Calculated properties

| formula | space group | system | functional | remark | theoretical bandgap energy [eV] | measured |
|---|---|---|---|---|---|---|
| Pt4Pd3Sb | I4/mmm, tetragonal | (100) face, 4.0 Å slab | r²SCAN | - | 0.0 | - |
| BaAu4As2 | C2/m, monoclinic | (100) face, 12.0 Å slab | HISS | - | 0.0 | - |
| LaHfAu2Ga2 | P-6m2, hexagonal | (11-20) face, 8.9 Å slab | r²SCAN | - | 0.0 | - |
| Mg3TiRh4 | R-3m, rhombohedral | - | HSE | - | 0.0 | - |
| Ga2AlAsTeS2 | Cm, monoclinic | - | vdW-DF-cx | - | 0.0 | - |
| NdRhSi3 | I4mm, tetragonal | - | PBEsol+U | - | 0.0 | - |
| Cs3Ag2Cl3IBr | I-4m2, tetragonal | - | HSEsol | - | 2.7 | - |
| Co2PtNi2 | R-3m | (10-11) surface, 6.7 Å film | LDA | - | 0.0 | - |
| Sb2CuCS2 | Cm, monoclinic | - | GGA-PBEsol | - | 0.0 | - |
| SnTe2 | P-3m1, trigonal | - | HISS | - | 0.0 | - |
| ThSe | - | (110)-oriented film, approx. thickness 10 Å, Y instead of the outermost Th | GGA-PBEsol | - | 0.0 | - |
| Au2SbF8 | C2/m, monoclinic | two-dimensional (2D) nanosheet, 1-layer | LDA | - | 0.0 | - |
| Fe4Pt5Ni4 | I4/m, tetragonal | (101) face, 3.4 Å slab | PBEsol+DMFT | - | 0.0 | - |
| Hf2ZrC3 | I4/mmm, tetragonal | (100) face, 9.8 Å slab | r²SCAN | - | 0.0 | - |
| Sr3Pd2As3 | Cmcm, orthorhombic | (110) face, 8.1 Å slab | HSE | doubtful: the gap is so narrow that the bands may be crossed or inverted | 0.1 | - |
| Ba3MgGe2 | Ibam | (010) surface, 23.0 Å film | HSE12+SOC | - | 0.6 | - |
| CsKV2N4 | I-4m2 | - | HSE | - | 1.3 | - |
| TaRh | - | (001)-oriented film, t_film ≈ 11 Å, surface ∥ parent {0001}_hex, Ir replacing the outermost Rh | HSE | - | 0.0 | - |
| GeI2 | R-3m | sheet, 2 layers | HSE | - | 2.7 | bulk GeI2 (P-3m1): band gap = 2.59 eV (optical measurement) |
| VPO5 | P4/nmm, tetragonal | two-dimensional (2D) nanosheet, 1-layer | HISS | - | 4.1 | - |
| Zr3InC | C2/m | (110) surface, 8.4 Å film | SG4 | - | 0.0 | - |
| Sc3CoRh2Pt6 | C2/m, monoclinic | - | SOGGA11 | - | 0.0 | - |
| Zr4C2TeSe | P-6m2 | (11-20) surface, 6.9 Å film | HSEsol | - | 0.0 | - |
| Hf2Te3 | R-3, rhombohedral | (11-20) face, 10.3 Å slab | r²SCAN | - | 0.0 | - |